Calculated properties

Q: What does LDA give for Mn2CoO3 (Immm) (-0.8% biaxial strain in the (001) plane)?
A: The theoretical band gap is 0.00 eV.

Q: What does GW (G0W0 from PBE) give for Ga3InP4 (P-4m2)?
A: The theoretical smallest direct gap is 1.988 eV.

Q: What does PBEsol give for siderite (iron carbonate) ((0001)-plane biaxial strain: -1.6%)?
A: The volume is 9.3 Å³ per atom.
In the lab, unstrained FeCO3 (R-3c) shows a volume of 9.75 Å³/atom (diffraction).

Task: estimate the LDA (VWN) result for CdHgMn2 (Fm-3m).
Answer: density of states within about 0.2 eV of the Fermi level 0.614 states/eV per atom, mean Fermi velocity 3.807 10⁵ m/s and largest spin moment on one atom 3.745 μB

Q: What does r2SCAN give for BaO2 (Pnma)?
A: The theoretical band gap is 4.02 eV.

Q: What does r2SCAN give for a sheet of Sc2Se2Te?
A: The electron affinity is 4.84 eV.

Task: estimate the AM05 result for LiH (Fm-3m) (-1% biaxial strain in the (001) plane).
Answer: theoretical band gap 2.63 eV

Task: estimate the PBEsol result for Ca2CeS6W (P4/mmm).
Answer: density 4.076 g/cm³, mean distance to the nearest neighbour 2.582 Å, lattice constant a 4.957 Å, lattice constant c 9.889 Å and mean distance from the Ca site to its 12 nearest neighbours 3.511 Å

Task: estimate the LDA result for AlInN2 (P-6m2).
Answer: mean electron effective mass 0.15 electron masses

Task: estimate the PBEsol result for AlInN6Sc4 (C2/m) (+0.5% uniaxial deformation along [010]).
Answer: lattice constant a 5.460 Å, lattice constant b 9.415 Å, lattice constant c 5.453 Å, density 5.098 g/cm³, mean distance to the nearest neighbour 2.164 Å and shortest distance from N to its first shell of neighbours 2.064 Å

Task: estimate the HSE06@PBE result for Ca2O6PSb (Fm-3m) (under 12 GPa).
Answer: theoretical band gap 2.93 eV

Q: What does PBE give for Al2AsSb (R3m)?
A: The hole mass (harmonic mean over directions) is 0.188 m_e.

Q: What does PBE give for La2MgP2Te (P-6m2)?
A: The hole mass (harmonic mean over directions) is 0.549 m_e.

Q: What does PBEsol give for bismuth antimonide (P63mc) (remark: doubtful)?
A: The density of states within about 0.2 eV of the Fermi level is 0.319 states/eV per atom.

Q: What does PBEsol give for CdHg4ZnS6 (Cm)?
A: The volume is 24.1 Å³ per atom.

Task: estimate the GW (G0W0 from PBE) result for GeO4Si (Cmmm) (at the lattice parameters of SnSiO4).
Answer: theoretical smallest direct gap 2.424 eV

Q: What does PET-OMAD-S (machine-learned potential) give for AsGaInP (P3m1)?
A: The formation energy is -0.23 eV per atom.

Task: estimate the PBE result for AlBiGaSb (P3m1) ((0001)-plane biaxial strain: -0.75%).
Answer: lowest optical phonon at the zone centre (negative if imaginary) 31.91 cm⁻¹

Q: What does PBE+D3(BJ) give for MoSe2SnTe2 (P-6m2)?
A: The volume is 23.9 Å³ per atom.

Task: estimate the PBE result for CaHfO2S (P4/mmm) (under 3 GPa).
Answer: bulk modulus 131 GPa

Q: What does rVV10 give for Te3Y4 (R-3m)?
A: The formation energy is -1.05 eV per atom.

Task: estimate the PET-OMAD-S (machine-learned potential) result for indium suboxide (Pn-3m) (remark: without LO-TO splitting).
Answer: highest zone-center phonon frequency 326 cm⁻¹

Task: estimate the SevenNet-l3i5 (machine-learned potential) result for V3Zn (Pmm2) (remark: doubtful: it relaxed to a cell whose proportions differ from the given one's by over 8%).
Answer: formation energy 0.08 eV per atom

Task: estimate the r2SCAN result for lithium indium telluride (Imma) (remark: doubtful: it includes the strain energy of another functional's geometry).
Answer: energy relative to the R-3m order 34.11 meV/atom

Q: What does SevenNet-0 (machine-learned potential) give for AlMn2Nb (Fm-3m) ((001)-plane biaxial strain: -0.5%)?
A: The volume is 13.5 Å³ per atom.

Q: What does r2SCAN give for NbO6PbSr2 (Fm-3m)?
A: The volume is 15.1 Å³ per atom.

Task: estimate the r2SCAN result for Al2InN4Sc (P2/m) (+2.4% uniaxial deformation along [001]).
Answer: volume 10.3 Å³ per atom

Q: What does PBE give for NbTi5 (Pmm2)?
A: The density of states within about 0.2 eV of the Fermi level is 1.186 states/eV per atom.

Q: What does PBE give for CdS2Zn (P-4m2) (-1% uniaxial deformation along [110])?
A: The mean electron effective mass is 0.16 electron masses.

Task: estimate the PET-OMat-S (machine-learned potential) result for AlB2N3 (R32) (remark: doubtful: it includes the strain energy of another functional's geometry).
Answer: formation energy -0.83 eV per atom

Task: estimate the PBE result for CuO2Rb3 (R-3c).
Answer: formation energy -1.00 eV per atom

Q: What does PBEsol give for AlGaNP (P3m1)?
A: The lattice constant a is 3.501 Å, the lattice constant c is 5.816 Å, the density is 3.812 g/cm³, the mean distance to the nearest neighbour is 2.035 Å, the shortest distance from Ga to its first shell of neighbours is 2.099 Å and the longest distance from Ga to its first shell of neighbours is 2.338 Å.